Computed values

SCAN+rVV10 predicts that digallium pentatelluride (I4/m, no. 87) has a calculated widest DOS gap near the Fermi level E$_F$ of 1.165 eV and a calculated highest occupied to lowest unoccupied eigenvalue gap of 1.165 eV. Experiment gives Ga2Te5 (I4/m) a smallest direct gap of 1.36 eV (film, optical absorption corrected for scattering).
PBEsol gives Ni$_{Fe}$ in ScFeC$_2$ (P4/nmm, no. 129) (substituted fraction x = 1/8) a substitution energy of -0.22 eV.
LDA predicts that Co$_{Ni}$ in YNi$_4$Zn$_8$ (C2/m, no. 12) (substituted fraction x = 1/8) has an average DOS within approximately ±0.4 eV of the Fermi level of 0.563 states/eV per atom.
vdW-DF-cx predicts that Cl substituting for S (site 3 of 3) in ZrPtS3Se (P3m1) (1 in 12) has a calculated widest DOS gap near the Fermi level E$_F$ of 0.342 eV and a calculated highest occupied to lowest unoccupied eigenvalue gap of 0.000 eV.
PBEsol gives neutral Nb$_{Ta}$ (site 1 of 2) in HfTa$_2$Nb$_5$N$_8$ (P1, no. 1) (supercell of 32 atoms) an average DOS within approximately ±0.4 eV of the Fermi level of 0.258 states/eV per atom.
r2SCAN+D3(BJ)-ATM gives the (001) face of Ti$_3$SiC (Pnma, no. 62) (film thickness 5.9 Å) a vacuum work function of 4.06 eV.
HSE06 predicts that Ti$_3$Ta (Imm2, no. 44) (remark: doubtful: it includes the strain energy of another functional's geometry) has a ΔH$_f$ of 0.08 eV/atom.
TM gives the (100) face of beta-zirconium monosilicide (film thickness 9.3 Å) (remark: doubtful: it includes the strain energy of another functional's geometry) a surface energy per unit area of 2.68 J m-2.
r2SCAN predicts that CaP2N4 (Cc) has a unit cell dimension a of 6.896 Å, a unit-cell edge length b of 11.50 Å and a lattice parameter c of 5.325 Å.
HISS gives ordered SnS$_{0.5}$Se$_{0.5}$ (R3m, no. 160) a calculated widest DOS gap near the Fermi level E$_F$ of 0.248 eV and a calculated highest occupied to lowest unoccupied eigenvalue gap of 0.248 eV.
PBEsol predicts that Sc$_4$BBi$_2$ (I4/mmm, no. 139) has a cell volume per atom of 22.2 A^3/atom.
r2SCAN predicts that Br$_{O}$ in ferric oxide (R-3c, no. 167) (substituted fraction x = 1/24) (remark: doubtful) has a substitution energy of -0.05 eV.
PBEsol gives a neutral hydrogen monovacancy in tetragonal K2RbH2F (I4/mmm) (30-atom simulation cell, with respect to the elemental phases) a defect formation enthalpy ΔH$_f$ of 1.05 eV.
r2SCAN+SOC gives ordered Hf$_2$In$_{0.5}$Ga$_{0.5}$N (P-6m2, no. 187) an average DOS within approximately ±0.4 eV of the Fermi level of 0.317 states/eV per atom.
PBEsol gives an atomically thin sheet of HfSHBr (remark: doubtful) a valence band maximum below the vacuum level of 6.60 eV.
BLYP gives Pb$_{In}$ (next to 2 P and 2 Sb) in ordered InP$_{0.4}$As$_{0.2}$Sb$_{0.4}$ (I-4m2, no. 119) (substituted fraction x = 1/25) (remark: doubtful: it includes the strain energy of another functional's geometry) a substitution energy of 0.69 eV.
HSE06 predicts that Ag$_{Fe}$ in iron indium selenide (I-42m, no. 121) (substituted fraction x = 1/5) has a total magnetization of the cell of 15.03 Bohr magnetons and a largest on-site spin moment of 3.530 Bohr magnetons.
N12 gives Te$_{Br}$ (site 4 of 5) in Y$_6$NiBr$_{10}$ (P-1, no. 2) (substituted fraction x = 1/20) (remark: doubtful) a calculated widest DOS gap near the Fermi level E$_F$ of 0.366 eV.
PBEsol gives As substituting for Ge (4-fold site) in Ti2IrGe2 (C2/m) (1 in 12) a substitution energy of 0.15 eV.
HSE06 gives neutral V$_{N}$ (site 3 of 3) in ScHf$_4$N$_5$ (R-3m, no. 166) (supercell of 30 atoms) an average DOS within approximately ±0.4 eV of the Fermi level of 0.247 states/eV per atom.
MS1 gives the (010) face of BiMnSe$_3$ (P2$_1$/m, no. 11) (film thickness 7.3 Å) (remark: doubtful: it includes the strain energy of another functional's geometry) a surface energy per unit area of 0.25 J m-2.
LDA predicts that the (110) face of MoRu$_2$Al (P4/mmm, no. 123) (film thickness 8.4 Å) has an average DOS within approximately ±0.2 eV of the Fermi level of 0.801 states/eV per atom.
r2SCAN predicts that W$_{Ti}$ in Ti$_2$PtNiCu$_2$Al$_2$ (P-4m2, no. 115) (substituted fraction x = 1/8) has an average DOS within approximately ±0.4 eV of the Fermi level of 0.349 states/eV per atom.
r2SCAN gives Bi$_{Zn}$ in Mg$_2$ZnS$_2$Se (Cmc2$_1$, no. 36) (substituted fraction x = 1/8) a total magnetization of the cell of 1 Bohr magnetons and a largest on-site spin moment of 0.313 Bohr magnetons.